Simulation summary

chalcopyrite CuGaS2 (space group I-42d), on the r2SCAN structure by r2SCAN with independent particles and G0W0's gap => electronic permittivity 7.14 [expt.: electronic permittivity 6.15 (chalcopyrite)]
rock-salt SrO (space group Fm-3m), on the r2SCAN+rVV10 structure by DFT (r2SCAN) => electronic permittivity 3.52 [expt.: electronic permittivity 3.5]
Bi$_{12}$GeO$_{20}$ (space group No. 197) by DFT-PBEsol => electronic permittivity 6.49
cubic BaZrO3 (space group Pm-3m) by revPBE => electronic permittivity 4.85 [expt.: electronic permittivity 4]
cryolite (trisodium hexafluoroaluminate) by DFT (r2SCAN) => electronic permittivity 1.84
magnesium ditantalate (MgTa$_2$O$_6$) (space group No. 136) by DFT (r2SCAN) => electronic permittivity 4.68
cobalt gallate (CoGa$_2$O$_4$) (space group No. 74), cell and ions relaxed in r2SCAN+U by r2SCAN+U with independent particles and HSE06's gap => electronic permittivity 3.80
lithium magnesium orthophosphate (LiMgPO$_4$) (space group No. 62) by HSEsol => electronic permittivity 2.56
NbSbO4 (space group Pna21) by RPBE => electronic permittivity 5.51
cubic BAs (space group F-43m) by revPBE => electronic permittivity 9.91
rhombohedral B4C (space group R-3m) by DFT (r2SCAN) => electronic permittivity 7.82
lanthanum dititanate (La$_2$Ti$_2$O$_7$) (space group No. 4) by r2SCAN0 => electronic permittivity 4.52
parascandolaite (potassium magnesium trifluoride) by HSE06+D3 => electronic permittivity 2.00 [expt.: electronic permittivity 1.85 (single crystal, infrared reflectivity at room temperature)]
trirutile cobalt(II) tantalate, using r2SCAN+D4 cell and atomic positions by hybrid DFT (HSE06) (remark: on the structure from r²SCAN+D4) => electronic permittivity 4.84
2H-molybdenum(IV) selenide by DFT-PBEsol => electronic permittivity 13.4 [expt.: electronic permittivity 17.1 (2H, in the basal plane, infrared reflectivity)]
cobalt metatitanate (CoTiO$_3$) (space group No. 148), at the r2SCAN geometry by hybrid DFT (HSE06) (remark: on the structure from r²SCAN) => electronic permittivity 5.24 [expt.: electronic permittivity 5.18 (ilmenite, single crystal, in the basal plane, 300 K, far-infrared reflectivity fit)]
gallium(III) antimonide (GaSb) by r2SCAN+D3 => electronic permittivity 15.1 [expt.: electronic permittivity 14.4 (table mostly at 300 K)]
1:2 ordered perovskite barium magnesium niobium oxide by B3LYP => electronic permittivity 4.21
RTA (RTA) by RPBE => electronic permittivity 3.66
BIBO (BiBO), at the r2SCAN geometry by DFT-PBEsol (remark: on the structure from r²SCAN) => electronic permittivity 3.54 [expt.: electronic permittivity 2.9 (monoclinic, single crystal, along b, 300 K, polarized IR reflectivity)]
zinc blende cuprous chloride (space group No. 216) by B3LYP => electronic permittivity 3.59 [expt.: electronic permittivity 3.7]
catangasite (Ca$_3$Ga$_3$TaSi$_2$O$_{14}$) (space group No. 150) by PBE0 => electronic permittivity 3.12
green phase Er-211 by RPBE => electronic permittivity 6.15
perovskite rubidium manganese trifluoride by B3LYP => electronic permittivity 2.27 [expt.: electronic permittivity 2.09 (single crystal, infrared reflectivity at room temperature)]
rock-salt RbBr (space group Fm-3m) by r2SCANh => electronic permittivity 2.38 [expt.: electronic permittivity 2.34 (298 K)]
cubic scandium trifluoride by DFT (LDA) => electronic permittivity 2.28
scheelite-type lead(II) tungstate (space group No. 88) by r2SCAN0 => electronic permittivity 4.19 [expt.: electronic permittivity 4.3 (single crystal, in the basal plane, 293 K, infrared reflectivity oscillator fit)]
BaY$_2$ZnO$_5$ (space group No. 62) by B3LYP => electronic permittivity 3.93
rock salt barium sulphide (space group No. 225), geometry from r2SCAN plus rVV10 nonlocal correlation by r2SCAN+rVV10 with independent particles and HSE06's gap => electronic permittivity 4.40 [expt.: electronic permittivity 4.64 (rock-salt)]
BaCuB$_2$O$_5$ (space group No. 5) by revPBE+D3 => electronic permittivity 4.01
BaGa$_2$Ge$_2$O$_8$ (space group No. 14) by B3LYP => electronic permittivity 2.74
powellite (calcium molybdenum oxide) by revPBE+D3 => electronic permittivity 3.91